DFT-HSE06 predicts that the (100) facet of Cu2Y2Mg in P4/mbm (7.6 Å film) (remark: doubtful) has a density of states within about 0.2 eV of the Fermi energy of 0.642 states/eV per atom. In the lab, Nb2Ca2O7 (Pna21) shows a volume of 12.72 Å³/atom (diffraction). MACE-MPA-0 (machine-learned potential) predicts that Nb2Ca2O7 in C2/m has a volume per atom of 17 Å³/atom. DFT-r2SCAN predicts that Mn2Pt5NiLa4Si8 in Fmm2 has an average distance between Pt and its 4 nearest neighbours of 2.488 Å. r²SCAN+SOC predicts that the (100) facet of Pd8SbSe2 in C2/m (13.9 Å film) (remark: doubtful: it includes the strain energy of another functional's geometry) has a γ_surf of 0.6 J/m^2. DFT (LDA) predicts that Cd substituting for Mg (site 1 of 2) in SrMg2Rh in R3m (1 in 16) has a density of states within about 0.4 eV of the Fermi energy of 0.499 states/eV per atom. SevenNet-0 (machine-learned potential) gives the (11-20) surface of Zn3Al in R-3m (8.4 Å film) a γ_surf of 0.7 J/m^2. DFT-r2SCAN predicts that Be2Sn2P2BiSb in P1 has a volume per atom of 24 Å³/atom. optB88-vdW predicts that a neutral C monovacancy (next to 2 Hf and 4 Ti) in Ti2Hf3C2N3 in Imm2 (50-atom cell) has a density of states within about 0.4 eV of the Fermi energy of 0.312 states/eV per atom. SevenNet-0 (machine-learned potential) gives Te replacing In in corundum-type In2S3 (1 in 16) an energy of substitution of 1.7 eV. PBEsol0 gives F substituting for O in GeCu2O4 in C2/c (1 in 16) (remark: doubtful) a net magnetic moment of the simulation cell (spin only) of 0.000 μ_B and a maximum local spin moment of 0.762 μ_B. DFT-r2SCAN predicts that the (110) facet of Ga2NiRh3 in P4/mmm (8.4 Å film) (remark: doubtful) has a near-E_F spin polarization of -19.34 %. r²SCAN+D3(BJ) predicts that SnTiSSe3 in Cm has an E_f of -0.9 eV atom⁻¹.